Simulation summary

Calculations on MgAl2O4 spinel (Fd-3m, No. 227) with HSE06 yield a theoretical minimum direct band gap of 7.22 eV.

Calculations on Ag2HgSnSe2S2 (C2, No. 5) with HSE06 yield a theoretical minimum direct band gap of 0.75 eV.

With HSE06, we obtain for Ag4Si5O12 (I-4, No. 82) a theoretical minimum direct band gap of 4.34 eV.

With HSE06, we obtain for rhombohedral BiAlO3 (R3c, No. 161) a theoretical minimum direct band gap of 4.09 eV and a theoretical Eg^SOC of 3.63 eV.

Calculations on Ba2In2O5 (I4122) with HSE06 yield a theoretical minimum direct band gap of 2.07 eV. Experimentally, Ba2In2O5 (Ima2) has an optical gap of 2.94 eV (at an unstated temperature, by diffuse reflectance spectroscopy, on a polycrystal).

Calculations on NaLiCaI4 (P4122, No. 91) with HSE06 yield a theoretical minimum direct band gap of 5.02 eV.

With HSE06, we obtain for CaSc2O4 (Fd-3m, No. 227) a theoretical minimum direct band gap of 5.80 eV.

With HSE06, we obtain for KAlOS (Cmce) a theoretical minimum direct band gap of 4.46 eV.

With r²SCAN+U+rVV10, we obtain for Sr2NiF6 (Pbca, No. 61) a theoretical minimum direct band gap of 5.09 eV.

Calculations on Ra3(AsO4)2 (P-3m1) with HSE06 yield a theoretical minimum direct band gap of 5.81 eV and a theoretical Eg^SOC of 5.71 eV.

With r²SCAN+rVV10, we obtain for T2-MgAl2C2 (P-3m1) a theoretical minimum direct band gap of 3.38 eV.

With r²SCANh, we obtain for Y7As3Se6 (P-31m, No. 162) a theoretical minimum direct band gap of 2.12 eV, a theoretical Eg^SOC of 1.02 eV, a theoretical density of 5.01 g/cm³ and an energy relative to competing phases of 7 meV atom⁻¹.

With r²SCAN+rVV10, we obtain for LuSbSe3 (C2/c) a theoretical minimum direct band gap of 1.41 eV.

With r²SCAN+rVV10, we obtain for Cs2LiScCl6 (Fm-3m, No. 225) a theoretical minimum direct band gap of 4.24 eV.

With HSE06, we obtain for Mg38TeSe31S6 (P-6, No. 174) a theoretical minimum direct band gap of 3.34 eV.

With HSE06, we obtain for ReAsTeO7 (Pc, No. 7) a theoretical minimum direct band gap of 4.35 eV and a theoretical Eg^SOC of 4.13 eV.

With HSE06, we obtain for LaScS3 (Pnma, No. 62) a theoretical minimum direct band gap of 2.79 eV, a theoretical Eg^SOC of 2.77 eV, a theoretical density of 4.09 g/cm³ and an energy relative to competing phases of -22 meV atom⁻¹.

Calculations on BaCu2TiS4 (P3121) with HSE06 yield a theoretical minimum direct band gap of 2.33 eV, a theoretical Eg^SOC of 2.27 eV, a theoretical density of 4.11 g/cm³ and an energy relative to competing phases of 33 meV atom⁻¹.

With r²SCAN+rVV10, we obtain for NaAlTe2 (Fdd2, No. 43) a theoretical minimum direct band gap of 2.73 eV.

Calculations on AlTaO4 (P2/c, No. 13) with HSE06 yield a theoretical minimum direct band gap of 5.56 eV.

With HSE06, we obtain for CsCuHfS3 (Cmcm, No. 63) a theoretical minimum direct band gap of 1.67 eV and a theoretical Eg^SOC of 1.67 eV. In experiments on it, the band gap is 1.7 eV (powder, diffuse reflectance).

With HSEsol, we obtain for Ba12Zn12ZrSnS28 (I4/m, No. 87) a theoretical minimum direct band gap of 2.58 eV, a theoretical Eg^SOC of 2.48 eV, a theoretical density of 4.58 g/cm³ and an energy relative to competing phases of 14 meV atom⁻¹.

Calculations on Cs10Si4Te3 (R3m) with r²SCAN+rVV10 yield a theoretical minimum direct band gap of 1.65 eV.

With HSE06, we obtain for InGeSiAs (Cc, No. 9) a theoretical minimum direct band gap of 1.09 eV.

Calculations on KGeNbO5 (P-1, No. 2) with HSE06 yield a theoretical minimum direct band gap of 4.76 eV.

Calculations on Zr2N2Te (Immm, No. 71) with HSE06 yield a theoretical minimum direct band gap of 1.27 eV and a theoretical Eg^SOC of 1.08 eV.

With HSE06, we obtain for LiMgScTeO6 (R3, No. 146) a theoretical minimum direct band gap of 5.66 eV.

Calculations on Y3ScO6 (R-3, No. 148) with HSE06 yield a theoretical minimum direct band gap of 6.23 eV, a theoretical density of 4.83 g/cm³ and an energy relative to competing phases of -5 meV atom⁻¹.

Calculations on K3Cu3P2 (R-3m, No. 166) with HSE06 yield a theoretical minimum direct band gap of 2.08 eV.

Calculations on PbS (P63/mmc, No. 194) with HSE06 yield a theoretical minimum direct band gap of 0.58 eV. When PbS (rocksalt, Fm-3m) is measured, the smallest direct gap is 0.41 eV (300 K, direct).

With HSE06, we obtain for Na2Ba3Bi2Zn2Zr2O7 (I4/mmm, No. 139) a theoretical minimum direct band gap of 0.65 eV.

With r²SCAN+rVV10, we obtain for PbY2ThTe6 (C2/m, No. 12) a theoretical minimum direct band gap of 2.02 eV.